PBEsol run on Hg₃K₆O [C2/m, no. 12], at a pressure of 2 GPa finished: lowest optical phonon at the zone centre (negative if imaginary) = 16.87 cm⁻¹
LDA run on TlF [P4/nmm], at 1.5 GPa finished: volume = 18.1 Å³ per atom [lab value: TlF (P4/nmm) at ambient pressure: volume = 21.91 Å³/atom (diffraction)]
r2SCAN run on K2SiH6 [Fm-3m] (remark: without LO-TO splitting) finished: top optical phonon = 1819 cm⁻¹ [lab value: highest zone-centre phonon = 1739 cm⁻¹ (powder, Raman)]
PBEsol run on Mn₅Sc [F4̄3m, no. 216] (remark: not the ground state; without LO-TO splitting) finished: top optical phonon = 338 cm⁻¹
r2SCAN run on Sn₂AuCo₂ [P3m1, no. 156], at a pressure of 3 GPa finished: density of states within about 0.2 eV of the Fermi level = 0.713 states/eV per atom, spin polarisation near the Fermi level = -58.45 %, largest spin moment on one atom = 1.374 μB
PBEsol run on Sr5SSe4 [I4/mmm], at 4 GPa finished: lowest optical phonon at the zone centre (negative if imaginary) = 41.39 cm⁻¹, mean electronic relative permittivity = 5.508, long-wavelength refractive index (mean over directions) = 2.347, birefringence (extraordinary less ordinary index) = -0.003
SevenNet-0 (machine-learned potential) run on CdHg3Se4 [Pm-3m] (remark: doubtful: the cell and its end members may not have kept one structure) finished: energy of mixing from CdSe and HgSe in the Fm-3m structure = 6.002 meV/atom
WC run on calcium monophosphide (CaP) [P6̄m2, no. 187] (remark: doubtful: it includes the strain energy of another functional's geometry) finished: energy of formation = -1.10 eV per atom
PET-OMAD-S (machine-learned potential) run on Zn₄OTe₃ [P4̄3m, no. 215], +3% equibiaxial strain in (001) finished: energy relative to the unstrained cell = 9.868 meV/atom, mean in-plane stress, positive in tension = 2.225 GPa
BEEF-vdW run on Zr2Ni4ZnAl [P-3m1] finished: density of states within about 0.2 eV of the Fermi level = 0.719 states/eV per atom
r2SCAN run on AlAgRbF₆ [C2, no. 5], lattice parameters set to RbAgGaF₆ values (remark: without LO-TO splitting) finished: top optical phonon = 611 cm⁻¹
PBEsol run on Ga₂V₂Y [I4/mmm, no. 139], at a pressure of 5 GPa (remark: without LO-TO splitting) finished: top optical phonon = 293 cm⁻¹